Calculated properties

When Mn3Au3O8 [#155] is calculated with PBE, the average DOS within approximately ±0.4 eV of the Fermi level is 0.298 states/eV per atom, the spin polarization P close to the Fermi level is -22.53 % and the largest local spin magnetic moment μ_spin is 3.358 μB. We ran PBE on ZrTi3O8 [#21] (remark: doubtful) and found that its direction-averaged hole mass mh (harmonic mean) is 2.591 m0. We ran PBE on Li2SbTaO6 [R3] and found that its wavenumber of the lowest-lying optical phonon at the Brillouin zone centre (negative if imaginary) is 110.1 cm-1. We ran PET-MAD-S 1.6 (machine-learned potential) on ZrTi3Si4 [Cc] (-0.75% biaxial strain in the (001) plane) and found that its E_strain is 1.664 meV atom⁻¹ and its average of the two in-plane principal stresses (tension taken as positive) is -2.292 GPa. When W2TiRuO8 [Pm] (+0.5% biaxial strain in the (001) plane) is calculated with PET-OMAD-S (machine-learned potential), the atomic volume is 10.8 Å3/atom. We ran PBE+D3(BJ) on CdI2-type magnesium iodide [#164] and found that its bulk modulus B is 18 GPa. When PtNi7Ge7Si [#8] (+0.8% biaxial strain in the (001) plane) is calculated with PBEsol, the unit cell dimension a is 11.62 Å, the unit cell dimension b is 6.964 Å, the c lattice constant is 5.320 Å, the mass density is 8.811 g cm⁻³, the avg. NN distance rNN is 2.335 Å and the shortest Ge–X distance (X in the first shell) is 2.312 Å. We ran mBJ on manganese(II) iodide [#12] (+3.6% uniaxial strain along [010], other dimensions held) and found that its net spin moment is 0.00 μ_B/atom. When KCu4Se3 [P4/mmm] (+2.4% uniaxial strain along [100], other dimensions held) is calculated with r²SCAN, the computed bandgap energy is 0.00 eV. When unstrained KCu4Se3 (P4/mmm) is measured, the band gap is 0 eV (metallic, no gap). We ran PBE on CaLaTi2O6 [#225] and found that its atomic volume is 12.1 Å3/atom. We ran HSE06@PBE on zirconium silicate [#65] and found that its computed bandgap energy is 3.40 eV. Experimentally, ZrSiO4 (phase not stated) has a band gap of 6.5 eV (approximate). When BiSb3Se4Te2 [#6] (-1.5% biaxial strain in the (001) plane) is calculated with PBE+D3(BJ), the atomic volume is 28.0 Å3/atom. When TiCu [#187] is calculated with PBE (remark: without LO-TO splitting), the maximum zone-center phonon frequency (no LO-TO splitting) is 239 cm-1. When β-cobalt is calculated with LDA, the elastic Debye temperature θD is 579.0 K. Experimentally, it has a Debye temperature of 410 K (cubic). We ran SevenNet-l3i5 (machine-learned potential) on GaAl2N3 [#164] (+2.4% biaxial strain in the (0001) plane) and found that its atomic volume is 9.2 Å3/atom. We ran PET-MAD-S 1.6 (machine-learned potential) on Ti3Ta3Al2C4 [P-3m1] (+3% shear strain between [1-100] and [0001]) and found that its E_strain is 5.366 meV atom⁻¹ and its shear stress is 4.406 GPa.